Computed values

compound & space group & functional & result & lab value \\
\hline
orthorhombic Ba$_{2}$In$_{2}$Se$_{5}$ & Pbca, no. 61 & RPBE & lattice constant a 12.715 Å; lattice constant b 14.183 Å; lattice constant c 13.679 Å & a = 12.225, b = 13.657, c = 13.182 Å (diffraction, on the paper's own axes) \\
rock-salt KBr & Fm-3m & PBE0 & highest phonon at Γ with LO-TO splitting 157 cm⁻¹; LO phonon at Γ 157 cm⁻¹ & zone-centre LO phonon 165 cm⁻¹ (infrared reflectivity oscillator fit) \\